| compound | space group | case | method | remark | result | expt. |
|---|---|---|---|---|---|---|
| ordered AlAs0.5Sb0.5 | P-4m2, No. 115 | - | PET-OMat-S (machine-learned potential) | doubtful | mean lattice thermal conductivity at 300 K 37.74 W/(m K); lattice thermal conductivity across the c axis at 300 K 39.73 W/(m K); lattice thermal conductivity along the c axis at 300 K 33.76 W/(m K); mean lattice thermal conductivity at 300 K with a single isotope of each element 38.38 W/(m K) | - |
| AgAl3 | Pm-3m | - | TPSS | - | density of states within about 0.2 eV of the Fermi level 0.346 states/eV per atom; mean Fermi velocity 12.86 10⁵ m/s | - |
| AlNbC2 | P-6m2, No. 187 | - | r²SCAN | - | volume 10.7 Å³/atom | - |
| In2AlAs3 | I-4m2, No. 119 | - | GW (G0W0@PBE) | - | computed band gap 0.99 eV | - |
| NiAgIr2 | P4/mmm, No. 123 | using the NiAgCu2 cell parameters | r²SCAN | - | density of states within about 0.2 eV of the Fermi level 1.180 states/eV per atom; largest spin moment on one atom 0.001 μB; Drude plasma energy (mean over directions) 7.336 eV; Drude plasma energy (in the basal plane) 7.581 eV; Drude plasma energy (along c) 6.821 eV; resistivity times mean free path, ρλ (mean over directions) 4.788 10⁻¹⁶ Ω m² | - |
| wurtzite ZnS | P63mc, No. 186 | pressure: 4 GPa | PBE+rVV10L+U | - | volume 18.2 Å³/atom | ZnS (P63mc) at ambient pressure: volume 19.81 Å³/atom (diffraction) |
| RbYS2 | R-3m, No. 166 | - | LDA | - | volume 25.4 Å³/atom | volume 26.95 Å³/atom (302 K, diffraction) |
| RuIr | P4/mmm, No. 123 | - | PET-OMAD-S (machine-learned potential) | - | bulk modulus 345 GPa | - |
| wurtzite GaN | P63mc | -1.5% biaxial strain in the (0001) plane | Tersoff (force field) | - | volume 11.2 Å³/atom | unstrained GaN (P63mc): volume 11.52 Å³/atom (diffraction) |
| CdPbSe2 | P-4m2, No. 115 | - | PBE | - | hole mass (harmonic mean over directions) 0.683 m_e | - |
| rock-salt CaSe | Fm-3m | - | PBE | - | volume 26.5 Å³/atom | - |
| sphalerite ZnTe | - | -3.6% (001) biaxial strain, out-of-plane dimension fixed | PBEsol | - | mean electron effective mass 0.10 m_e | unstrained ZnTe (F-43m): electron mass 0.13 m_e |
| zinc-blende GaAs | F-43m | +4.5% biaxial strain in the (001) plane | GFN1-xTB (tight binding) | - | energy relative to the unstrained cell 21.98 meV/atom; mean in-plane stress, positive in tension 3.091 GPa | - |
| rock-salt LiBr | Fm-3m | at 5 GPa | GW (G0W0@PBE) | - | computed smallest direct gap 7.931 eV | LiBr (Fm-3m) at ambient pressure: band gap 7.6 eV |
| 2H-LiNbS2 | P63/mmc, No. 194 | uniaxial strain ε = -1% along [0001] | PET-MAD-S 1.6 (machine-learned potential) | - | volume 15.8 Å³/atom | unstrained LiNbS2 (P63/mmc): volume 15.49 Å³/atom (diffraction) |
| PbSe2 | P42/mnm, No. 136 | - | PBE | - | density of states within about 0.2 eV of the Fermi level 0.652 states/eV per atom | - |
| Au | Fm-3m | - | PBEsol | - | density of states within about 0.2 eV of the Fermi level 0.284 states/eV per atom; mean Fermi velocity 13.37 10⁵ m/s; Drude plasma energy (mean over directions) 8.932 eV; resistivity times mean free path, ρλ (mean over directions) 8.364 10⁻¹⁶ Ω m² | plasma energy 8.45 eV (Drude fit to optical data) |
| Ru2GeSi | P4/mmm | - | PBE | without LO-TO splitting | highest zone-center phonon frequency 392 cm-1 | - |
| WTaGe2Si2 | P4/mmm, No. 123 | - | r²SCAN | - | bulk modulus 193 GPa | - |
| ordered Si0.5Ge0.5 | P-3m1, No. 164 | - | r²SCAN | - | volume 21.3 Å³/atom | - |
| SrMgO2 | P4/mmm, No. 123 | - | PBE+D3(BJ) | - | volume 14.0 Å³/atom | - |
| delta′-NbN | P63/mmc, No. 194 | (0001) plane strained biaxially by +1% | PBEsol | - | resistivity times mean free path, ρλ (in the basal plane) 22.81 10⁻¹⁶ Ω m²; resistivity times mean free path, ρλ (along c) 15.18 10⁻¹⁶ Ω m²; energy relative to the unstrained cell 4.741 meV/atom; mean in-plane stress, positive in tension 7.146 GPa | - |
| InAl2PAs2 | I-4m2, No. 119 | (001) plane strained biaxially by +0.75% | PBEsol | without LO-TO splitting | highest zone-center phonon frequency 391 cm-1 | - |
| wurtzite BP | - | (11-20) plane strained biaxially by -2.4% | SevenNet-0 (machine-learned potential) | - | energy relative to the unstrained cell 11.54 meV/atom; mean in-plane stress, positive in tension -6.508 GPa | - |